Simulation summary

When HfZrSe4 in #11 is calculated with PBE+D3(BJ), the average volume per atom is 24.2 Å^3/atom.
Experimentally, AlSb (F-43m) has a volume of 28.86 Å³/atom (diffraction). When aluminium antimonide is calculated with r2SCAN, the average volume per atom is 29.6 Å^3/atom.
We ran PBEsol on a sheet of WSeTe in Pm (1 layer) and found that its calculated energy band gap is 1.21 eV.
When OsRhAl2(110) in #225 (slab thickness = 8.4 Å) is calculated with PBE, the E_vac − EF is 4.84 eV.
We ran PBE on a 2D form of ZrPtS2Se2 and found that its calculated largest energy gap near the Fermi level is 0.708 eV and its calculated energy gap between occupied and unoccupied states is 0.708 eV.
When platinum is calculated with LAK (remark: doubtful), the density of states within about 0.4 eV of the Fermi energy is 1.406 states/eV per atom.
When a neutral N interstitial in Ge5SiN8 in I-4 (28-atom cell) is calculated with r2SCAN+D3(BJ)-ATM, the cell spin magnetic moment is 1 Bohr magnetons and the maximum local spin moment is 0.230 Bohr magnetons.
When a thin film exposing the (0001) face of elemental bismuth (thickness ~8 Å, Sn replacing the outermost Bi atoms) is calculated with HSE06, the calculated energy band gap is 0.00 eV.
In experiments on GeO2 (rutile, P42/mnm), the band gap is 4.68 eV (10 K, optical absorption). We ran HSE06@PBE on germanium(IV) oxide in #20 and found that its calculated energy band gap is 5.33 eV.
When a (11-20) film of In2GaAs3 (about 11 Å thick ({110} on the underlying cubic axes), with P for the outermost As) is calculated with PBE, the avg. NN distance rNN is 2.533 Å, the thickness between the outermost atoms is 9.003 Å and the nearest-neighbor distance between a substituted site and the rest of the film is 2.360 Å.
When a neutral copper vacancy defect in Au3Cu in #221 (32-atom simulation cell) is calculated with r2SCAN, the mean outward NN displacement Δr around the defect is -0.014 Å and the max. displacement of host atoms is 0.014 Å.
When zinc incorporated on the indium sublattice (site 2 of 3) in In5AlAs4P2 in #25 (1 in every 10 substituted) is calculated with PBEsol, the substitution energy is 0.51 eV.
We ran PBE on zinc incorporated on the gallium sublattice in GaIn3N4 in #215 (1 in every 4 substituted) and found that its a is 4.922 Å, its average nearest-neighbor distance at the 4-coordinate dopant site is 2.076 Å and its relative variation of the volume per atom is 0.335 %.
We ran PBE0@PBE on HfSSe in #156 and found that its calculated largest energy gap near the Fermi level is 1.982 eV and its calculated energy gap between occupied and unoccupied states is 1.982 eV.
We ran r2SCAN on a sheet of Y6I5Cl and found that its E_vac − EF is 4.38 eV.
When vanadium incorporated on the tungsten sublattice in WMoGe2Si2 in #99 (1 in every 4 substituted) is calculated with optB86b-vdW, the density of states within about 0.4 eV of the Fermi energy is 0.232 states/eV per atom.